First-principles data

Crystal & Symmetry & Case & Theory & Remark & Result & experiment \\
\hline
CuPt-ordered In$_{0.5}$Ga$_{0.5}$Sb & - & - & WC & - & volume 32 Å³/atom & - \\
Bi$_2$O$_8$PTa & Cm & - & PBEsol0 & - & calculated band gap 4.8 eV & - \\
ordered PbS$_{0.2}$Te$_{0.8}$ & I4/mmm & - & PW91 & - & hole mass (harmonic mean over directions) 0.131 m_e & - \\
In$_8$SSe$_6$Te & R3m & - & PET-OMat-S+D3(BJ) (machine-learned potential) & - & formation energy -0.5 eV/atom & - \\
InO$_3$Sc & P6$_3$/mmc & - & PBEsol & - & volume 13 Å³/atom & - \\
1T-HfSe$_2$ & - & +2.4% shear, axes [11-20] and [0001] & r²SCAN+rVV10 & doubtful & mean electron effective mass 0.43 m_e & - \\
1T-PdTe$_2$ & - & - & r²SCAN+rVV10 & - & volume 25 Å³/atom & volume 23.90 Å³/atom (113 K, diffraction) \\
BiO$_6$Pb$_2$Sc & P4/mmm & - & PBE & - & density 8.605 g/cm³; mean distance to the nearest neighbour 2.227 Å; lattice constant a 4.201 Å; lattice constant c 8.358 Å; mean distance from the Pb site to its 12 nearest neighbours 2.976 Å & - \\
BaO$_6$SrTiZr & Pmmm & - & SevenNet-0 (machine-learned potential) & - & bulk modulus 160 GPa & - \\
Fe$_3$Pt & P4/mmm & in the MnFe$_3$ lattice & rSCAN & - & net magnetic moment 2.2 μB/atom & unstrained Fe3Pt (Cu3Au (L1_2) type, ordered, Pm-3m): saturation moment per atom 2.2 μB (extrapolated to 0 K, magnetization) \\
PtSe$_8$Sn$_3$ & C2/m & under biaxial strain of +1% in the (001) plane & rev-vdW-DF2 & - & volume 25 Å³/atom & - \\
AlO$_3$Sc & R3c & at a pressure of 7.5 GPa & PBE0 & - & calculated smallest direct gap 7.729 eV & - \\
β-GaS & P6$_3$/mmc & +4.5% equibiaxial strain in (0001), other strain components zero & PBE+D3 & - & calculated band gap 0.7 eV & unstrained GaS (beta polytype, hexagonal, P63/mmc): band gap 2.53 eV (300 K, photomodulated reflectance) \\
ordered W$_{0.75}$Mo$_{0.25}$O$_2$ & P-6m2 & - & r²SCAN+rVV10 & - & volume 11 Å³/atom & - \\
AlNiPt & P3m1 & - & PET-OMat-S (machine-learned potential) & - & lowest optical phonon at the zone centre (negative if imaginary) 86.74 cm⁻¹ & - \\
MgGeO2 & Cmc21 & - & PBE & - & density 4.323 g/cm³; mean distance to the nearest neighbour 1.944 Å; lattice constant a 4.313 Å; lattice constant b 4.602 Å; lattice constant c 9.982 Å; mean distance from the Mg site to its 5 nearest neighbours 2.203 Å & - \\